VPdS$_2$ (vanadium palladium sulfide) (space group P$\bar{6}$m2) by DFT-PBEsol → elastic Debye temperature 425.7 K
Ge$_5$Si (space group P2$_1$/m) by HISS → theoretical smallest direct gap 1.366 eV
BaInTaO$_5$ (barium indium tantalum oxide), slab cut parallel to the (110) plane, slab thickness of about 11 Å, surface indexed in the ordered cell by HISS → theoretical band gap 4.98 eV
ZnReF$_6$ (zinc rhenium fluoride) (space group R$\bar{3}$) by HISS → net magnetic moment 0.38 μB per atom
Rb$_3$Ag$_3$SbSe$_8$ (space group P1), closely spaced impurity pair by SOGGA11 (remark: doubtful: it includes the strain energy of another functional's geometry) → interaction energy of the pair (negative for attraction) -0.141 eV
TaPtSSe$_3$ (space group P3m1), neutral Va$_{\mathrm{Se}}$ (site 3 of 3), 24-atom simulation cell, with respect to the elemental phases by rVV10 → formation energy 1.58 eV
Cu$_2$SnS$_2$Se (space group Cmc2$_1$), (110) surface, 5.8 Å thick film by DFT-PBEsol → ionization potential 5.07 eV
IrPt$_3$Sb$_8$ (iridium platinum antimonide) (space group R$\bar{3}$), (0001) surface, 11.2 Å thick film by DFT (r2SCAN) (remark: doubtful) → density of states within about 0.2 eV of the Fermi level 0.439 states/eV per atom
Mn$_2$Rh$_6$B (manganese rhodium boride) (space group Fm$\bar{3}$m), (111) surface, 17.9 Å thick film by hybrid DFT (HSE06) → theoretical band gap 0.00 eV
Ti2Mo2Ru (space group I4/mmm), (110) surface, 6.5 Å film by rev-vdW-DF2 (remark: doubtful: it includes the strain energy of another functional's geometry) → surface energy 2.86 J/m²
SrH$_2$F$_4$ (space group Fddd) by DFT-PBEsol → formation energy -2.71 eV per atom
GeSe$_2$ (space group Fdd2), Re$_{\mathrm{Ge}}$ (site 1 of 2), 1 of 12 replaced by DFT-PBEsol → substitution energy 1.10 eV
intermetallic Mg$_2$Au$_4$AgAl (space group R$\bar{3}$m) by vdW-DF2 → density of states within about 0.4 eV of the Fermi level 0.264 states/eV per atom
intermetallic Sc$_4$AgZn$_2$Al (space group R$\bar{3}$m), neutral Va$_{\mathrm{Zn}}$, cell size N$_{atoms}$ = 32 by optB88-vdW → density of states within about 0.4 eV of the Fermi level 0.910 states/eV per atom
Mo$_2$BC (space group Cmcm), (100) surface, 7.7 Å thick film by DFT (r2SCAN) → work function 4.35 eV
K$_2$SnSeTe (space group P2$_1$/m) by r2SCAN-L → formation energy -0.94 eV per atom
BeBr$_2$ (beryllium bromide) (space group Ibam) by r2SCAN+D3(BJ) → lattice constant a 5.512 Å, lattice constant b 10.40 Å, lattice constant c 5.527 Å [expt.: a = 5.569, b = 10.405, c = 5.543 Å (diffraction, on the paper's own axes)]
Al$_6$PAs$_5$ (space group Cm), Zn$_{\mathrm{Al}}$ (site 3 of 4), 1 of 18 replaced by DFT-PBEsol → lattice constant a 6.926 Å, lattice constant b 11.95 Å, lattice constant c 6.911 Å, mean distance from the doped site to its 4 nearest neighbours 2.426 Å, change in volume per atom -0.199 %
Ba$_2$ZnGa$_4$Ge$_3$ (barium zinc gallium germanide) (space group P$\bar{4}$m2), neutral Ge$_{\mathrm{Ga}}$ (site 3 of 3), cell size N$_{atoms}$ = 30 by DFT-PBEsol → density of states within about 0.4 eV of the Fermi level 0.311 states/eV per atom
Nb$_4$SnC$_2$P (space group P$\bar{6}$m2) by DFT (r2SCAN) → formation energy -0.73 eV per atom
InRhO$_3$ (indium rhodium oxide) (space group Pnma), (001) surface, 5.3 Å thick film by HSE03 → electron affinity 4.49 eV
intermetallic VMoIr$_6$ (space group P$\bar{6}$m2), neutral vanadium antisite on the Ir site (site 2 of 2), cell size N$_{atoms}$ = 24 by DFT (r2SCAN) → mean outward shift of the defect site's first shell of neighbours -0.013 Å, largest shift of a host atom 0.061 Å
intermetallic La$_2$In (space group Pnma) by r2SCAN+SOC (remark: doubtful: it includes the strain energy of another functional's geometry) → formation energy -0.50 eV per atom
HfGeO4 (space group I41/a), Br substituting for O, 1 in 16 by BEEF-vdW → substitution energy 6.54 eV